DFT results

Within HSE06 hybrid DFT, CdSe2Zn (#31) is found to have a calculated band-gap energy of 1.79 eV. Experimentally, CdSe2Zn (alloy, F-43m) has a band gap of 2.1 eV (experimental value quoted from Adachi's 2009 compilation).
Ca2Al3Ga5 (C222) was studied in MS-PBEl, where its calculated band-gap energy equals 0.00 eV.
Within HSE06 hybrid DFT, HgMg2SeTe2 (#156) is found to have a calculated band-gap energy of 1.12 eV.
Within DFT (PBEsol), the (11-20) facet of Al2Hf2Ni3Pd (#156) (8.2 Å film) is found to have a calculated band-gap energy of 0.00 eV.